Calculated properties

Compound & Symmetry & Case & Functional & Remark & ω_max(Γ) [cm⁻¹] & lab value \\
\hline
AlSiS & R-3m & at 4 GPa & r²SCAN+D3(BJ) & without LO-TO splitting & 550 & - \\
Hf-Pb compound Hf₂Pb & I4/mmm & - & r2SCAN & without LO-TO splitting & 146 & - \\
Sc₂TeS & R3m & biaxially strained by -2% in the (112̄0) plane & PET-OMat-S (machine-learned potential) & without LO-TO splitting & 349 & - \\
zirconium nitride (Zr₂N) & I4₁/amd & biaxially strained by +4.5% in the (001) plane & rev-vdW-DF2 & without LO-TO splitting & 564 & - \\
zinc-blende ZnO & - & -0.8% [110] uniaxial strain & Tersoff (force field) & without LO-TO splitting & 678 & unstrained ZnO (P63mc): highest zone-centre phonon = 551.7 cm⁻¹ (single crystal, 10 K, inelastic neutron scattering) \\
lead(II) oxide (PbO) & I4/m & shear strain of +3.6% between the [100] and [001] directions & r²SCAN+rVV10 & without LO-TO splitting & 531 & - \\
lithium sodium indium iodide (Li₂NaInI₄) & P2/m & - & PET-MAD-S 1.6 (machine-learned potential) & without LO-TO splitting & 229 & - \\
Li-Sc-Au-In compound LiScAuIn & F4̄3m & - & PBEsol & without LO-TO splitting & 348 & - \\
tetragonal copper(I) tetraiodomercurate(II) & - & +3% [001] uniaxial strain, lateral dimensions fixed & HSE06 & without LO-TO splitting & 123 & - \\
magnesium nickel phosphide (MgNiP) & P6̄m2 & - & r2SCAN & without LO-TO splitting & 416 & - \\
barium iron rhodium phosphide (BaFeRhP₂) & I4̄m2 & +1% [001] uniaxial strain, lateral dimensions fixed & PBEsol & without LO-TO splitting & 402 & - \\
tungsten digermanide (WGe₂) & I4/mmm & biaxially strained by -2% in the (001) plane & PBEsol & without LO-TO splitting & 269 & - \\
titanium tantalum niobium carbide (TiTa₂NbC₄) & Pmm2 & - & PBEsol & without LO-TO splitting & 669 & - \\
FrPtF6 & R-3m & +2% biaxial strain in the (0001) plane, other dimensions held & PET-MAD-S 1.6 (machine-learned potential) & doubtful: it relaxed to a cell whose proportions differ from the given one's by over 8%; without LO-TO splitting & 625 & - \\
cadmium platinum tin oxide (CdPtSn₂O₆) & Cmmm & at a pressure of 1.5 GPa & PET-OMat-S (machine-learned potential) & without LO-TO splitting & 686 & - \\
BaPdH6 & R-3m & on the lattice of SrPdH6 & PBEsol & without LO-TO splitting & 1977 & - \\
Mn-Ir-Pt-Au compound MnIrPtAu & Pmmm & - & HSE06 & not the ground state; without LO-TO splitting & 210 & - \\
AgNCO & P21/m & - & rVV10 & without LO-TO splitting & 2193 & highest zone-centre phonon = 2152 cm⁻¹ (powder, FT-IR absorption) \\
titanium aluminum carbide (Ti₂AlC) & R3̄m & biaxially strained by -1% in the (112̄0) plane & PET-OMat-S (machine-learned potential) & without LO-TO splitting & 664 & - \\
lead cadmium tin telluride (Pb₂CdSn₃Te₆) & C2/m & - & PBEsol & without LO-TO splitting & 116 & - \\
Sn6STe5 & P-3m1 & at 4 GPa & r2SCAN & without LO-TO splitting & 198 & - \\
radium tin fluoride (RaSnF₆) & R3̄ & at a pressure of 3 GPa & r2SCAN & without LO-TO splitting & 581 & - \\
Ta-Zr-W compound Ta₃ZrW₂ & P4/mmm & - & HSE06 & without LO-TO splitting & 197 & - \\
rubidium sodium iridium fluoride (Rb₂NaIrF₆) & Fm3̄m & - & PBEsol & without LO-TO splitting & 561 & - \\
barium platinum arsenide (BaPt₂As₂) & I4/mmm & - & PBEsol & without LO-TO splitting & 198 & - \\
V-W-In compound V₂WIn & P4/mmm & cell parameters taken from Ti₂WIn & HISS & doubtful; without LO-TO splitting & 296 & - \\
Rh-Pt-Al compound Rh₃PtAl₄ & Pmmm & at a pressure of 1.5 GPa & MACE-MPA-0 (machine-learned potential) & without LO-TO splitting & 317 & - \\
indium oxychloride (InOCl) & Pmmn & - & r²SCAN+D3(BJ) & without LO-TO splitting & 641 & - \\
Pb₂Si₃C₄Ge & I4̄m2 & cell parameters taken from Sn₂Si₃C₄Ge & HSE06 & without LO-TO splitting & 734 & - \\
AgAlO2 & P63/mmc & - & PBEsol & without LO-TO splitting & 782 & AgAlO2 (3-layer polytype, R-3m): highest zone-centre phonon = 711 cm⁻¹ (powder, Raman) \\
Ru-Rh-Pt-Al compound RuRhPt₄Al₆ & I4/mmm & - & PBEsol & without LO-TO splitting & 372 & - \\
SnMoS₃Te & P3m1 & - & r²SCAN+D3(BJ) & without LO-TO splitting & 441 & - \\